AcHCl2 (space group P6_3/mmc) was studied in rev-vdW-DF2, where its density equals 5.04 g/cm³ and its energy above competing phases equals 21 meV/atom. Within r2SCAN+rVV10, TlCuHfSe3 (space group Cmcm) is found to have a theoretical band gap of 0.70 eV. RbMo4O12 (space group C2/m) was studied in r2SCAN+rVV10, where its net magnetic moment equals 0.00 μB per atom. Within r²SCAN, ReIr3 (space group Pm-3m) is found to have a density of 22.22 g/cm³, an energy above competing phases of 101 meV/atom, a cohesive energy of 7.33 eV/atom and a states at Fermi level of 0.94 per eV per atom. AgSbTeSe (space group R3m) was studied in HSE06+D3, where its volume equals 24.4 Å³ per atom. Within GGA-PBE, SrAuBi (space group P6_3mc) is found to have a volume of 30.5 Å³ per atom. Measurements on SrAuBi (P63/mmc) find a volume of 28.80 Å³/atom (diffraction). Within r²SCAN, Cs2GaH4I (space group P2_1/m) is found to have a theoretical band gap of 4.63 eV. Ta2FeSi2 (space group Immm) (double counting: fixed, kelvin: 600) was studied in PBEsol+DMFT at 600 K with a fixed double counting, where its magnetic ions' share of the states at the poorer edge of the gap by DMFT, taken as 0 if there is no gap or a wide band sets it equals 0.0 % and its mean lasting moment of the Fe atoms by DMFT equals 0.5 μB. Co(OH)Cl (space group P6_3mc) was studied in r2SCAN+rVV10, where its largest atomic moment equals 2.56 μB, its magnetisation equals 0.71 T and its lead of parallel spins over the best other order equals 10 meV per magnetic atom. ordered Hf0.5Ti0.5N (space group P4/nmm) was studied in r²SCAN, where its shear modulus equals 171 GPa and its Young's modulus equals 422 GPa. Within r²SCAN, anti-ReO3-type trisodium nitride is found to have a net magnetic moment of 0.00 μB per atom. Within r²SCAN, KBaBi (space group P-62m) is found to have a theoretical band gap of 0.71 eV. Li2Mn3SbO8 (space group C2/m) was studied in r2SCAN+U, where its net magnetic moment equals 0.29 μB per atom. Hf3Nb2Ir3 (space group P6_3/mcm) was studied in r²SCAN, where its formation energy equals -0.79 eV per atom. Within r²SCAN, Ba2Pd4H (space group F-43m) is found to have a formation energy of -0.58 eV per atom. Within r2SCAN+rVV10, TiSnO3 (space group R3m) is found to have a volume of 12.5 Å³ per atom. ScCrF5 (space group Pmma) was studied in r2SCAN+U+rVV10, where its largest atomic moment equals 3.08 μB, its magnetisation equals 0.00 T and its lead of parallel spins over the best other order equals -37 meV per magnetic atom. CaTa2O6 (calcium metatantalate) (space group P-31m) was studied in r²SCAN, where its volume equals 13.3 Å³ per atom. Measurements on CaTa2O6 (Pnma) find a volume of 12.41 Å³/atom (diffraction). Fe3O4 (triiron tetraoxide) (space group Pmma) was studied in PBE+U, where its largest atomic moment equals 3.81 μB, its magnetisation equals 0.00 T and its lead of parallel spins over the best other order equals -198 meV per magnetic atom. Measurements on Fe3O4 (Fd-3m) find an ordered moment of 3.7 μB (powder, for Fe, 298 K, B (octahedral) site, room temperature uncertain) and a saturation magnetisation of 0.603 T (bulk value). Within HSE, PbPdO2 (lead palladium oxide) (space group Imma) is found to have a volume of 15.2 Å³ per atom. In experiments on PbPdO2 (Imma), the volume is 15.05 Å³/atom (diffraction). Ag2PbSnI6 (space group R3) was studied in r2SCAN+rVV10, where its bulk modulus equals 18 GPa. Mn2CoGa (space group F-43m) (transition: Curie) was studied in PBE linear response, Monte Carlo, where its Curie temperature by linear response equals 783 K. In experiments on it, the Curie temperature is 715 K (by magnetometry, on a single crystal). V2B3 (space group Cmcm) was studied in r²SCAN, where its density equals 5.42 g/cm³, its energy above competing phases equals -3 meV/atom, its cohesive energy equals 6.43 eV/atom and its states at Fermi level equals 0.39 per eV per atom. Co3Fe2F15 (space group P1) was studied in r2SCAN+U, where its theoretical band gap equals 2.55 eV. Within an optimally tuned hybrid with spin-orbit coupling, AsIO6 (space group R-3) is found to have a theoretical band gap of 3.30 eV. Within r2SCAN+U+rVV10 fit to orders, Monte Carlo, MnBr (manganese(I) bromide) (space group R-3m) is found to have a Néel temperature by the fit to orders of 1169 K. SrPtCd (space group Pnma) was studied in GGA-PBE, where its volume equals 24.9 Å³ per atom. As measured, SrPtCd (Pnma) has a volume of 24.41 Å³/atom (298 K, diffraction). S3O4F6 (space group P1) was studied in r2SCAN+D4, where its density equals 2.36 g/cm³. Within r²SCAN, PbBe2Ge2O7 (space group Pmn21) is found to have a density of 5.72 g/cm³ and a cohesive energy of 5.30 eV/atom. Within r²SCAN, BaCa2RhO5 (space group Immm) is found to have a formation energy of -2.45 eV per atom. Within r²SCAN, NbPdSi (space group Pnma) is found to have a volume of 15.1 Å³ per atom. simple cubic arsenic was studied in r²SCAN, where its density equals 6.28 g/cm³, its energy above competing phases equals 166 meV/atom, its cohesive energy equals 2.71 eV/atom and its states at Fermi level equals 0.39 per eV per atom. Experimentally, As (R-3m) has a cohesive energy of 69 kcal/mol (heat of sublimation). Experimentally, As (phase not stated) has a density of 5.72 g/cm³ (293 K, one allotrope, not named).